At the DFT-PBEsol level, MnFe6Pt2Pd in P4mm shows a lattice constant a of 2.706 Å, a lattice constant c of 16.82 Å, a density of 11.95 g/cm³, a mean distance to the nearest neighbour of 2.522 Å, a shortest distance from Mn to its first shell of neighbours of 2.393 Å and a longest distance from Mn to its first shell of neighbours of 2.397 Å. At the DFT (r2SCAN) level, YScAl4N6 in Cm shows a lattice constant a of 15.67 Å, a lattice constant b of 3.014 Å, a lattice constant c of 5.403 Å, a density of 4.481 g/cm³, a mean distance to the nearest neighbour of 2.048 Å and a β of the conventional cell of 108.9 °. At the DFT-PBE level, Sm3Ni7As2P2 in C2/m shows a lattice constant a of 14.99 Å, a lattice constant b of 3.940 Å, a lattice constant c of 9.087 Å and a β of the conventional cell of 127.3 °. According to PBE+U, CsNaCrO3 in Cmcm has a lattice constant a of 6.034 Å, a lattice constant b of 11.26 Å and a lattice constant c of 5.655 Å. According to PBE+U, Sr3ScCrO6 in R-3c has a lattice constant a of 9.802 Å and a lattice constant c of 11.06 Å. According to DFT-PBEsol, AgBSi in P63/mmc (under 7.5 GPa pressure) has a lattice constant a of 3.389 Å, a lattice constant c of 7.810 Å, a density of 6.273 g/cm³, a mean distance to the nearest neighbour of 2.226 Å, a shortest distance from Si to its first shell of neighbours of 1.957 Å and a longest distance from Si to its first shell of neighbours of 1.957 Å. At the DFT (LDA) level, Li2NbOsO6 in R3 shows a lattice constant a of 5.068 Å, a lattice constant c of 13.49 Å, a density of 6.526 g/cm³, a mean distance to the nearest neighbour of 1.934 Å, a shortest distance from Li to its first shell of neighbours of 1.994 Å and a longest distance from Li to its first shell of neighbours of 2.005 Å. At the DFT-PBEsol level, PdSn in Pnma (+1% biaxial strain in the (010) plane) shows a lattice constant a of 6.187 Å, a lattice constant b of 3.876 Å, a lattice constant c of 6.353 Å, a density of 9.816 g/cm³, a mean distance to the nearest neighbour of 2.660 Å and a shortest distance from Sn to its first shell of neighbours of 2.660 Å. In the lab, PdSn (oP8, Pnma) shows a = 6.13 Å (on the paper's own axes). According to DFT-PBEsol, scandium aluminate (ScAlO3) in R3c has a lattice constant a of 5.070 Å, a lattice constant c of 13.14 Å, a density of 4.085 g/cm³, a mean distance to the nearest neighbour of 1.913 Å, a shortest distance from O to its first shell of neighbours of 1.877 Å and a longest distance from O to its first shell of neighbours of 2.195 Å. Experimentally, ScAlO3 (perovskite, Pnma) has a density of 4.28 g/cm³. According to DFT-PBE, 211 MAX phase Ti2AlC (under 9 GPa pressure) has a lattice constant a of 3.010 Å, a lattice constant c of 13.46 Å, a density of 4.238 g/cm³, a mean distance to the nearest neighbour of 2.265 Å, a shortest distance from Al to its first shell of neighbours of 2.818 Å and a longest distance from Al to its first shell of neighbours of 3.010 Å. Experiment gives Ti2AlC (211 MAX phase, P63/mmc) at ambient pressure a density of 4.1 g/cm³. Experiment gives Ti2AlC (P63/mmc) at ambient pressure a = 3.062, c = 13.668 Å (X-ray diffraction refinement). At the DFT-PBEsol level, PdPtGeSi in Pm (under biaxial strain of +1% in the (001) plane) shows a lattice constant a of 5.699 Å, a lattice constant b of 3.629 Å, a lattice constant c of 6.016 Å, a density of 10.74 g/cm³, a mean distance to the nearest neighbour of 2.452 Å and a shortest distance from Pt to its first shell of neighbours of 2.421 Å. According to DFT-PBE, tau-Hf2Co21B6 has a lattice constant a of 10.54 Å. As measured, it has a = 10.574 Å (Cr23C6 type (tau)).